r²SCAN+rVV10 gives Ba3YN3 [Cmc21] a cell volume per atom of 22.8 A^3/atom. DFT-r2SCAN predicts that TlYbZnCl7 [Cm] has a cell volume per atom of 30.1 A^3/atom. DFT-r2SCAN gives copper silicide (Cu$_{4}$Si$_{3}$) [No. 164] a cell volume per atom of 14.2 A^3/atom. r²SCAN+rVV10 predicts that NiSi$_{2}$Se$_{5}$F [No. 2] has a cell volume per atom of 24.8 A^3/atom. DFT-r2SCAN gives V3BC2 [C2/m] a cell volume per atom of 9.3 A^3/atom. r²SCAN+U gives Mn3CrO2F4 [Ibca] a cell volume per atom of 12.7 A^3/atom. r²SCAN+rVV10 predicts that intermetallic CsBaBi [No. 189] has a cell volume per atom of 48.5 A^3/atom. DFT-r2SCAN gives intermetallic ScAg$_{2}$Sn [No. 129] a cell volume per atom of 20.5 A^3/atom. DFT-r2SCAN predicts that magnesium palladium antimonide (Mg$_{4}$Pd$_{7}$Sb$_{4}$) [No. 215] has a cell volume per atom of 17.9 A^3/atom. DFT-r2SCAN gives zirconium carbide (Zr$_{7}$C$_{2}$) [No. 160] a cell volume per atom of 19.5 A^3/atom. DFT-r2SCAN predicts that YTiN [Cmcm] has a cell volume per atom of 16.2 A^3/atom. DFT-r2SCAN predicts that chromium technetium manganese hydride (Cr$_{4}$TcMn$_{5}$H$_{10}$) [No. 123] has a cell volume per atom of 7.2 A^3/atom. DFT-r2SCAN predicts that barium strontium copper sulfide (BaSrCu$_{2}$S$_{3}$) [No. 160] has a cell volume per atom of 22.3 A^3/atom. DFT-r2SCAN gives Ba5Zr2P3 [P-1] a cell volume per atom of 40.6 A^3/atom. DFT-r2SCAN gives indium boride (In$_{6}$B) [No. 8] a cell volume per atom of 25.8 A^3/atom. r²SCAN+rVV10 predicts that NiGaSbS$_{4}$ [No. 156] has a cell volume per atom of 20.2 A^3/atom. DFT-HSE06 gives NbOF [P2/m] a cell volume per atom of 15.3 A^3/atom. DFT-r2SCAN gives trigonal CaCoMgS₄Sn [P3m1] a cell volume per atom of 22.1 A^3/atom. DFT-r2SCAN gives ordered Sn$_{0.25}$Ge$_{0.5}$Si$_{0.25}$ [No. 166] a cell volume per atom of 25.1 A^3/atom. DFT-r2SCAN gives calcium lanthanum iron silicide (Ca$_{3}$LaFe$_{4}$Si$_{4}$) [No. 99] a cell volume per atom of 19.6 A^3/atom. r²SCAN+rVV10 gives RbKS2 [P-62m] a cell volume per atom of 31.9 A^3/atom. r²SCAN+rVV10 predicts that CrZr$_{2}$AsSe$_{4}$ [No. 156] has a cell volume per atom of 23.5 A^3/atom. DFT-r2SCAN predicts that ordered Ga$_{1.5}$Al$_{0.5}$O$_{3}$ [No. 193] has a cell volume per atom of 10.3 A^3/atom. r²SCAN+rVV10 gives Nb$_{2}$SeS$_{2}$ [No. 14] a cell volume per atom of 18.7 A^3/atom. r²SCAN+U+rVV10 gives Fe$_{3}$O$_{3}$(OH)$_{3}$·H$_{2}$O [No. 19] a cell volume per atom of 8.1 A^3/atom. DFT-r2SCAN predicts that monoclinic CuF2 [P21/c] has a cell volume per atom of 11.5 A^3/atom. As measured, it has a volume of 11.57 Å³/atom (diffraction). DFT-r2SCAN predicts that SrScO [P2/m] has a cell volume per atom of 26.6 A^3/atom. DFT-r2SCAN gives zinc gallium oxide (Zn$_{2}$Ga$_{2}$O$_{5}$) [No. 36] a cell volume per atom of 10.5 A^3/atom. DFT-r2SCAN predicts that K$_{2}$LiSb$_{3}$O$_{9}$ [No. 15] has a cell volume per atom of 14.2 A^3/atom. DFT-HSE06 predicts that zinc vanadium oxide (Zn$_{2}$V$_{3}$O$_{8}$) [No. 96] has a cell volume per atom of 11.1 A^3/atom. DFT-r2SCAN gives terbium titanium vanadium nitride (TbTiVN$_{4}$) [No. 160] a cell volume per atom of 12.5 A^3/atom. r²SCAN+rVV10 predicts that nickel zinc phosphide (NiZnP) [No. 216] has a cell volume per atom of 13.4 A^3/atom.